Compound; Space group; Case; Method; Remark; Result; experimental value
BeZnSi2As4; I-4; -; r2SCAN+SOC; -; calculated smallest direct gap 1.350 eV; -
InAl6N7; R3m; [0001] axis strained uniaxially by +0.5%; r2SCAN; -; "minimum optical phonon frequency ω_min at the Γ point (imaginary modes negative) 69.21 1/cm; average electronic part of the relative permittivity 4.669; n_avg (long-wavelength limit, mean over directions) 2.161"; -
KNaAsH; P3m1; -; PBEsol; without LO-TO splitting; highest Γ-point phonon frequency 1868 1/cm; -
ordered W0.5Mo0.5S2; Cm; -; GFN1-xTB (tight binding); doubtful: it relaxed to a cell whose proportions differ from the given one's by over 8%; volume per atom 17 A^3/atom; -
ZrTe2Cl2; C2/m; -; r2SCAN+D3(BJ); -; ΔE_f -1.4 eV atom⁻¹; -
Mo5Pt; Cmmm; -; PET-OMat-S (machine-learned potential); -; "Hill-averaged shear modulus G_H 67.61 GPa; Hill-averaged Young's modulus 186.0 GPa; Poisson's ratio (Hill) 0.375; polycrystalline P-wave velocity 5.345 km s⁻¹; polycrystalline transverse sound velocity 2.388 km s⁻¹; Debye temperature derived from elastic moduli 320.0 K"; -
LaPtSi3; Fmm2; -; r2SCAN; -; electronic density of states near the Fermi level (within about 0.4 eV) 0.272 states/eV per atom; -
RbCd4P2As; R-3m; -; HSE06; -; volume per atom 26 A^3/atom; -
Mo2RhNi; P4/mmm; -; rMS-RPBEl; -; calculated band gap 0.0 eV; -
MnPbO3; R-3; -; mBEEF; -; maximum spin magnetic moment on a single atom 2.752 μ_B; -
MgNiTh2N4; Pmm2; -; r2SCAN; -; longest center-to-vertex distance in the Th coordination polyhedron 2.726 Å; -
MgAg2SiSe4; I-42m; -; r2SCAN; -; ω_max(Γ) of the simulation cell 411.3 1/cm; -
RbAsH2; Imm2; -; PBE0; -; minimum optical phonon frequency ω_min at the Γ point (imaginary modes negative) 60.53 1/cm; -
Sr2AsCl; R-3m; -; r2SCAN; -; volume per atom 31 A^3/atom; -
HfCuSn; P4/nmm; -; r2SCAN; -; ρ(300 K) 24 uOhm cm; -
3R-molybdenum disulfide; -; [0001] axis strained uniaxially by +1%; r2SCAN+D3(BJ); without LO-TO splitting; highest Γ-point phonon frequency 471 1/cm; unstrained MoS2 (P63/mmc): highest zone-centre phonon 470 cm⁻¹ (300 K, infrared reflectivity)
La3SbBiAs; C2/c; at 2 GPa; r2SCAN; -; electronic density of states near the Fermi level (within about 0.4 eV) 0.130 states/eV per atom; -
ZrPdSi; Pnma; -; r2SCAN; without LO-TO splitting; highest Γ-point phonon frequency 360 1/cm; -
Al4NP2Sb; P-4m2; +1.6% biaxial strain in the (110) plane, other dimensions held; PBEsol; without LO-TO splitting; highest Γ-point phonon frequency 464 1/cm; -
Sr2OTe; P4/nmm; -; HSEsol; -; calculated band gap 2.8 eV; -
Ta2AgGa5; P4/mmm; -; r2SCAN; -; electronic density of states near the Fermi level (within about 0.2 eV) 0.441 states/eV per atom; -
Mg3Ca; I4/mmm; -; HSE06; -; volume per atom 27 A^3/atom; -
Mg2ZnO3; I4/mmm; [110] axis strained uniaxially by +1.2%; rigid-ion Morse (force field); -; "strain energy E_s 0.955 meV/atom; uniaxial tensile stress (negative in compression) 2.663 GPa"; -
tin disulfide; Fd-3m; -; PBEsol; -; volume per atom 23 A^3/atom; -
Cs2KRbAu4Se4; Imm2; [100] axis strained uniaxially by +1%; PBEsol; -; volume per atom 34 A^3/atom; -
SrIn2S2Se2; Cccm; -; PET-MAD-S 1.6+D3(BJ) (machine-learned potential); without LO-TO splitting; highest Γ-point phonon frequency 352 1/cm; -
Ba4Ra2As3I3; P-1; -; r2SCAN; -; volume per atom 44 A^3/atom; -
H2Mg2O3; P-3m1; -; vdW-DF-cx; -; volume per atom 9 A^3/atom; -
Sn3Ge8Si; P3m1; +4.5% shear deformation between [11-20] and [0001]; PBEsol; -; "strain energy E_s 4.807 meV/atom; shear component of the stress tensor 1.329 GPa"; -
Al2WO6; P-31m; -; r2SCAN+D3(BJ)-ATM; -; static ε_r 24; -
ZrAuAg2; I4/mmm; -; PBEsol; -; minimum optical phonon frequency ω_min at the Γ point (imaginary modes negative) 105.3 1/cm; -
Pb5SnS2Te4; Pm; ε_biax = -2.4% in the (100) plane; PET-OMAD-S (machine-learned potential); without LO-TO splitting; highest Γ-point phonon frequency 181 1/cm; -